1. NiB in Cmcm, (100) surface, 4.3 Å film: PBEsol calculated Eg 0.00 eV [measured: bulk NiB (Cmcm): band gap = 0 eV (metallic, no gap)]
2. Al3GaO6 in R3: MACE-MPA-0 (machine-learned potential) formation energy -2.87 eV per atom
3. bcc Fe in Im-3m, (001) surface plane, film thickness 7.0 Å: PBEsol net spin moment 2.52 Bohr magnetons per atom
4. HfZr in R-3m, scandium atom occupying a hafnium lattice site, 25% Sc doping: r²SCAN electronic density of states near the Fermi level (within about 0.4 eV) 1.409 states/eV per atom
5. CsMgCl3, (11-20) film, approximately 7 Å thick, indexed in the unit cell of the ordered structure: PBE VBM depth below vacuum 6.77 eV
6. BiSbO4 in Cmmm, (010) surface plane, film thickness 3.7 Å: MACE-MPA-0+D3(BJ) (machine-learned potential) surface formation energy 0.90 J/m²
7. Hg3SSeTe in P3m1, (11-20) surface plane, film thickness 8.9 Å: PBE electron affinity 4.60 eV
8. Sb2AsS2 in C2/m: rSCAN (remark: doubtful: the average over energy may be far from the value at the Fermi level itself, and can even change the other way) electronic density of states near the Fermi level (within about 0.4 eV) 0.014 states/eV per atom
9. Rb2MnS2 in Ibam, neutral hydrogen interstitial, calculated in a cell of 30 atoms: r²SCAN+rVV10 (remark: not the ground state) M_tot per cell 29 μB, largest local spin magnetic moment μ_spin 4.217 μB
10. In5GaAs5Sb in P3m1, neutral gallium vacancy, calculated in a cell of 48 atoms: PBEsol (remark: doubtful) M_tot per cell 1 μB
11. AlIn3Sb2As2 in Cmm2: rSCAN (remark: doubtful: the gap is so narrow that the bands may be inverted) CBM effective mass 0.03 m0
12. TiSi2C3 in P63mc, N substituting for C (next to 1 Si and 3 Ti), 16.7% N: PBE (remark: doubtful: the moment doesn't fit the electron count, so bands are partly filled on this k-mesh) M_tot per cell 0.740 μB, largest local spin magnetic moment μ_spin 0.469 μB
13. Co3Ni2Si10 in C2/m, Al substituting for Si (site 5 of 5), 1 in 30: PBEsol lattice parameter a 6.540 Å, lattice constant b 3.772 Å, length of lattice vector c 15.57 Å, average distance from the dopant site to its 4 nearest neighbors 2.373 Å, relative change in mean atomic volume 0.506 %
14. YSc2N3 in Immm: HSE06 calculated Eg (direct) 1.613 eV
15. MgCdSSe in P3m1, (11-20) surface plane, film thickness 4.2 Å: SevenNet-0 (machine-learned potential) surface formation energy 0.31 J/m²
16. Ga2AlP3 in Imm2, (100) surface, 3.9 Å film: LDA electron affinity 4.03 eV
17. InAlSb2 in P3m1, (11-20) surface plane, film thickness 8.9 Å: PBEsol surface formation energy 0.45 J/m²
18. TiPN3 in Amm2, neutral P vacancy, 30-atom cell, from the pure elements: MACE-MPA-0 (machine-learned potential) defect formation enthalpy ΔHf 3.74 eV
19. Bi2Sb2TeSe5, sheet: PBE+D3(BJ) (remark: doubtful: it includes the strain energy of another functional's geometry) formation energy -0.22 eV per atom
20. BaS2 in C2/c: PBE+D3 volume 29.4 Å3/atom [measured: volume = 29.04 Å³/atom (diffraction)]
21. Cs3Sb2Br9 in P-3m1: PBEsol formation energy -1.34 eV per atom
22. Cd2MnS3 in Imm2: PBE+U CBM effective mass 0.13 m0
23. ZnSnAs2 in P3m1: PBE (remark: doubtful) C44 19.08 GPa, Poisson's ratio (Voigt–Reuss–Hill average) 0.281, isotropic aggregate VP 3.990 km/s, transverse acoustic velocity vT in polycrystalline form 2.201 km/s, Debye temperature (elastic) 245.7 K [measured: ZnSnAs2 (I-42d): transverse speed of sound = 2.49 km/s, Debye temperature = 271 K (from data near 4 K, thermal conductivity)]
24. MoN in P63/mmc, oxygen atom occupying a nitrogen lattice site, 1/16 substitution: PBE electronic density of states near the Fermi level (within about 0.4 eV) 0.479 states/eV per atom